[PBEsol] hexagonal Ga2AlN3 (space group P63mc, no. 186), -3% biaxial strain in (10-10), no Poisson relaxation: average nearest-neighbour interatomic distance = 1.880 Å, shortest center-to-vertex distance in the Al coordination polyhedron = 1.856 Å, longest Al–X distance (X = first-shell neighbor) = 1.881 Å
[PBE] orthorhombic TiVO4 (space group Cmmm, no. 65), uniaxial strain ε = -0.5% along [001]: net magnetization = 0.17 Bohr magnetons per atom
[PBE] hexagonal CsTaSe3 (space group P63mc, no. 186) (remark: doubtful: it includes the strain energy of another functional's geometry): enthalpy of formation = -0.99 eV atom⁻¹
[Tersoff (force field)] Ge5Si3 (space group P3m1), at 6 GPa: lowest zone-center optical phonon frequency (negative if imaginary) = 79.21 cm⁻¹
[PBEsol] AgCu2Al3 (space group P4/mmm): V/N = 14.1 Å³/atom
[PBEsol] BaCaTi2O6 (space group P4/mmm), +3% biaxial strain in the (001) plane (remark: doubtful): E_strain = 22.79 meV atom⁻¹
[PBEsol] orthorhombic PtIr3Ge2Si2 (space group Amm2, no. 38): DOS near E_F (about ±0.2 eV) = 0.508 states/eV per atom
[PBEsol] rhombohedral MnSiO3 (space group R3c, no. 161), 2.5 GPa: V/N = 8.6 Å³/atom; vs lab value: MnSiO3 (P-1) at ambient pressure: volume = 11.60 Å³/atom (diffraction)